Q: What does MACE-MPA-0 (machine-learned potential) give for Cs2TlCl3 (space group #71)?
A: The lowest optical phonon at the zone centre (negative if imaginary) is -48.09 cm⁻¹.

Q: What does DFT-PBEsol give for wurtzite CdSe (biaxially strained by -2% in the (10-10) plane)?
A: The energy relative to the unstrained cell is 4.822 meV/atom and the mean in-plane stress, positive in tension is -1.364 GPa.

Q: What does DFT-r2SCAN give for AuAg2Zn (space group #119)?
A: The density is 12.02 g/cm³, the mean distance to the nearest neighbour is 2.843 Å, the lattice constant a is 4.091 Å, the lattice constant c is 7.896 Å and the mean distance from the Ag site to its 12 nearest neighbours is 2.859 Å.

Task: estimate the DFT-HSE06 result for Cd4LaY (space group F-43m).
Answer: Poisson's ratio (Hill average) 0.279, longitudinal speed of sound in a polycrystal 3.590 km/s, transverse speed of sound in a polycrystal 1.988 km/s and elastic Debye temperature 224.4 K

Q: What does r2SCAN+rVV10 give for AgInSn (space group #46)?
A: The density of states within about 0.2 eV of the Fermi level is 0.387 states/eV per atom.

Task: estimate the PET-MAD-S 1.6 (machine-learned potential) result for Hf4CN2 (space group #119).
Answer: volume 13.5 Å³/atom

Q: What does HLE17 give for NaRuF6 (space group #149)?
A: The largest spin moment on one atom is 2.207 μB.

Q: What does DFT-PBEsol give for ZnAl4P4S (space group R3m) (on the lattice of ZnGa4P4S)?
A: The lowest optical phonon at the zone centre (negative if imaginary) is 59.53 cm⁻¹.

Q: What does SCAN give for TiAl3-type Pd3In?
A: The volume is 15.9 Å³/atom.

Task: estimate the PBEsol+D3 result for SbGaSSe2 (space group R3m) (remark: without LO-TO splitting).
Answer: top optical phonon 396 cm-1

Q: What does vdW-DF2 give for ScMoV4 (space group F-43m) (on the lattice of ScMoCr4)?
A: The theoretical band gap is 0.00 eV.

Q: What does B3PW91 give for CaHg3F8 (space group #221) (remark: doubtful: it includes the strain energy of another functional's geometry)?
A: The energy of mixing from CaF2 and HgF2 in the Fm-3m structure is -0.826 meV/atom.

Task: estimate the optB88-vdW result for Hf2TaIr (space group P4/mmm).
Answer: density of states within about 0.2 eV of the Fermi level 0.881 states/eV per atom and mean Fermi velocity 3.794 10⁵ m/s

Q: What does TASK give for HfPt2O6 (space group P-31m)?
A: The theoretical smallest direct gap is 2.231 eV.

Task: estimate the SCAN+rVV10 result for fluorite-type CoSi2 (space group Fm-3m) (+1% biaxial strain in the (110) plane).
Answer: volume 12.5 Å³/atom
In the lab, unstrained CoSi2 (Fm-3m) shows a volume of 12.87 Å³/atom (diffraction).

Q: What does DFT-r2SCAN give for ordered AuIn0.5Al1.5 (space group #115)?
A: The volume is 19.4 Å³/atom.

Task: estimate the M11-L result for LaCoAl5 (space group #123).
Answer: density of states within about 0.2 eV of the Fermi level 0.271 states/eV per atom

Q: What does DFT-PBEsol give for Mg2Sc6O (space group #225)?
A: The volume is 20.3 Å³/atom.

Task: estimate the PBEsol+SOC result for CoPb2I6 (space group #12).
Answer: net moment 0.33 μB/atom

Task: estimate the HISS result for B1 ZnO.
Answer: theoretical smallest direct gap 5.108 eV
When ZnO (hexagonal, P63mc) is measured, the band gap is 3.3 eV.

Task: estimate the rVV10 result for ZnGeO3 (space group #51).
Answer: volume 12.2 Å³/atom

Task: estimate the vdW-DF3-opt2 result for Pt5Ge (space group P-1).
Answer: volume 15.4 Å³/atom

Task: estimate the DFT-HSE06 result for SrSWO6 (space group P3).
Answer: volume 14.7 Å³/atom

Q: What does mBEEF give for GaAl2N3 (space group #156) (under 4.5 GPa)?
A: The volume is 10.4 Å³/atom.